Calculated properties

AlCo4Fe2Ge [P4/nmm] by GGA-PBEsol => V/N 11.2 Å³ per atom
Ru2V2CN3 [Cmmm] by GGA-PBEsol => V/N 9.1 Å³ per atom
Bi2ThLi2 [P-3m1], pressurized to 1 GPa by TM => V/N 26.8 Å³ per atom
Zr2GeP3 [P-4m2] by GGA-PBEsol => V/N 16.8 Å³ per atom
Bi2LaO4Cl [P4/mmm], under biaxial strain of +1% in the (001) plane by r²SCAN => V/N 18.1 Å³ per atom
PuSi2 [P6/mmm] by HSE (remark: not the ground state) => V/N 19.0 Å³ per atom; vs experiment: PuSi2 (I41/amd): volume 17.99 Å³/atom (diffraction)
HgMgS2 [Cm], under biaxial strain of +2% in the (001) plane by HSE => V/N 24.6 Å³ per atom
BiAg3Ca3P2 [P-6] by DFT-LDA => V/N 20.6 Å³ per atom
Mn3Si [Pm-3n] by r²SCAN (remark: doubtful: the run may have ended in a false, metastable or unconverged electronic or spin state) => V/N 11.3 Å³ per atom; vs experiment: Mn3Si (Fm-3m): volume 11.71 Å³/atom (diffraction)
Tl2Te [P-3m1], under biaxial strain of +4.5% in the (0001) plane by MACE-MPA-0 (machine-learned potential) => V/N 39.3 Å³ per atom; vs experiment: unstrained Tl2Te (C2/c): volume 32.68 Å³/atom (293 K, diffraction)
NO [P2_1/c] by r2SCAN+D3(BJ) (remark: doubtful: it relaxed to a cell whose proportions differ from the given one's by over 8%) => V/N 13.0 Å³ per atom
NiW3Ti2 [C2], pressurized to 6 GPa by EAM (force field) (remark: doubtful: it relaxed to a cell whose proportions differ from the given one's by over 8%) => V/N 15.5 Å³ per atom
GaNi5P [P4/mmm], under biaxial strain of +1.6% in the (100) plane by r2SCAN+rVV10 => V/N 11.3 Å³ per atom
La2SiO5 [C2/c], under biaxial strain of -1.5% in the (001) plane by PET-OMat-S (machine-learned potential) => V/N 16.4 Å³ per atom
Au2Ba [Cmmm] by SOGGA => V/N 26.6 Å³ per atom; vs experiment: Au2Ba (P6/mmm): volume 27.44 Å³/atom (diffraction)
NiLiNa2H6 [Fm-3m], pressurized to 3 GPa by r²SCAN => V/N 8.2 Å³ per atom
VInO4 [Cmcm], under biaxial strain of +2% in the (001) plane by HSE => V/N 14.0 Å³ per atom; vs experiment: unstrained VInO4 (Cmcm): volume 13.53 Å³/atom (diffraction)
Sc3Sb2Te [C2/m], C2/m-ordered by GGA-PBEsol (remark: doubtful: it relaxed to a cell whose proportions differ from the given one's by over 8%) => V/N 24.5 Å³ per atom
In3S4 [Fd-3m], uniaxially strained by +1% along [001] by GGA-PBEsol => V/N 23.7 Å³ per atom; vs experiment: unstrained In3S4 (Fd-3m): volume 22.02 Å³/atom (diffraction)
Cu6CaGe2 [P4/mmm] by r²SCAN => V/N 14.7 Å³ per atom
Sn2CaTe3 [P-3m1], under biaxial strain of +1% in the (0001) plane by BEEF-vdW => V/N 34.7 Å³ per atom
In7P4As3 [R3m], R3m ordered phase, 29% dissimilar pairs by HSE => V/N 26.8 Å³ per atom
CuAg3Cl8 [R-3m] by N12 => V/N 21.1 Å³ per atom
Z phase (CrNbN), uniaxially strained by +1% along [110] by r²SCAN => V/N 11.2 Å³ per atom; vs experiment: unstrained CrNbN (P4/nmm): volume 11.36 Å³/atom (diffraction)
MgTl2FCl3 [Immm] by r²SCAN => V/N 24.2 Å³ per atom
LiNiLa2Si4 [Amm2] by PET-OMat-S (machine-learned potential) => V/N 18.7 Å³ per atom
Ti6PdSe2 [P-62m] by N12 => V/N 15.6 Å³ per atom
Al5Cu6Ta [Cmmm] by r²SCAN => V/N 13.4 Å³ per atom
AlInPt6 [P4/mmm] by r2SCAN+SOC => V/N 15.4 Å³ per atom
TiAu4 [I4/m] by HISS => V/N 16.8 Å³ per atom
Sn6Pd [P4/mmm] by GGA-PBEsol => V/N 24.8 Å³ per atom
Sn3VS7Se [P3m1] by rVV10 => V/N 22.7 Å³ per atom